DFT results

1. ZrN [#194]: PET-OMAD-S (machine-learned potential) atomic volume 11.7 Å³ per atom; vs observed: ZrN (Fm-3m): volume = 11.99 Å³/atom (diffraction)
2. FeMn2CSn [#123], 8 GPa: SevenNet-0 (machine-learned potential) atomic volume 11.4 Å³ per atom
3. chalcopyrite AgAlTe2: PBEsol bulk modulus K 51 GPa
4. Pb3SeTe2 [#187]: PBEsol C33 83.13 GPa, C44 31.58 GPa
5. CuZnAlAs2 [#47]: SevenNet-l3i5 (machine-learned potential) atomic volume 20.5 Å³ per atom
6. galena (PbS) [Fm-3m]: rSCAN (remark: without LO-TO splitting) highest optical phonon frequency at Γ 65 cm^-1; vs observed: highest zone-centre phonon = 65.04 cm⁻¹ (300 K, zone-centre TO phonon)
7. Rb2SrCo2F8 [#166]: r2SCAN maximum atom-resolved spin moment 2.700 μ_B
8. CaAgPO4 [#63]: MACE-MPA-0+D3(BJ) (machine-learned potential) VRH shear modulus G 39.33 GPa, polycrystalline Young's modulus (Hill) 104.0 GPa, Voigt-Reuss-Hill Poisson ratio ν_VRH 0.321, polycrystalline longitudinal elastic wave velocity v_l 5.807 km s⁻¹, transverse elastic wave velocity in the polycrystal 2.979 km s⁻¹, Debye temperature (elastic) 422.5 K
9. BaFe3Mn4O12 [#204]: PBE+U cell parameter a 7.581 Å
10. CuAu-ordered Ga0.5Al0.5N, -2% equibiaxial strain in (001): PBE perpendicular strain ε_⊥ along the (001) normal 2.048 %
11. thortveitite-type Mg2As2O7 [#12], -1% strain applied along the [100] axis: PET-OMat-S (machine-learned potential) atomic volume 12.3 Å³ per atom; vs observed: unstrained Mg2As2O7 (C2/m): volume = 11.77 Å³/atom (diffraction)
12. In2GaAs3 [Imm2]: r2SCAN atomic volume 26.5 Å³ per atom